Simulation summary

When Be$_{3}$Si$_{2}$O$_{7}$ (No. 155) is calculated with r2SCAN, the E$_{f}$ is -2.87 eV/atom.
When MgTe (No. 181) is calculated with r2SCAN+rVV10, the atomic volume is 29.7 Å³ per atom. As measured, MgTe (P63mc) has a volume of 32.42 Å³/atom (diffraction).
We ran r2SCAN+rVV10 on KSe$_{3}$ (No. 5) and found that its modulus of rigidity (G) is 6 GPa and its Young's modulus is 15 GPa.
We ran r2SCAN+rVV10 on Cu$_{2}$SnBi$_{6}$ (No. 166) and found that its computed bandgap energy is 0.00 eV.